compound, space group, system, theory, remark, result, experimental value
ordered NaGaAs0.75P0.25, P1, -, PET-OMAD-S (machine-learned potential), -, shear modulus (Hill average) 15.58 GPa; Young's modulus (Hill average) 40.71 GPa; Poisson's ratio (Hill average) 0.306; longitudinal speed of sound in a polycrystal 3.807 km/s; transverse speed of sound in a polycrystal 2.011 km/s; elastic Debye temperature 237.1 K, -
Zn3Cd3SeTe5, P3m1, -, DFT-PBEsol, -, volume 29.8 Å³ per atom, -
alpha-V2Zn2O7, -, under an applied pressure of 1.5 GPa, DFT-HSE06, -, calculated band gap 3.88 eV, -
antiperovskite SnCa3O, Pm-3m, -, DFT (LDA), -, volume 20.9 Å³ per atom, volume 22.59 Å³/atom (diffraction)
beta-V2O5, P2_1/m, -, r2SCAN+D3(BJ), doubtful, mean electron mass 1.09 electron masses, -
AgCaAs, P-62m, -, DFT-PBEsol, -, elastic Debye temperature 320.6 K, "Debye temperature 278 K (single crystal, calorimetric, low-temperature Cp/T fit with T^3 and T^5 terms)"
Hf2RhCu3, P4mm, -, DFT-r2SCAN, -, density of states within about 0.2 eV of the Fermi level 0.459 states/eV per atom, -
In4GaB2N7, Imm2, -, HSEsol, -, calculated band gap 1.26 eV, -
CuGeO3, R3c, -, SevenNet-l3i5 (machine-learned potential), -, energy of formation -1.05 eV per atom, -
Al2FeSn4O, P-3m1, -, DFT-PBEsol, -, volume 18.9 Å³ per atom, -
Cs2PbCl5Br, I4mm, -, DFT-PBEsol, -, volume 32.1 Å³ per atom, -
ZnV4C2As, P-6m2, -0.75% uniaxial strain parallel to [11-20], DFT-PBEsol, -, "density of states within about 0.2 eV of the Fermi level 0.526 states/eV per atom; energy relative to the unstrained cell 0.584 meV/atom; uniaxial stress, positive in tension -2.197 GPa", -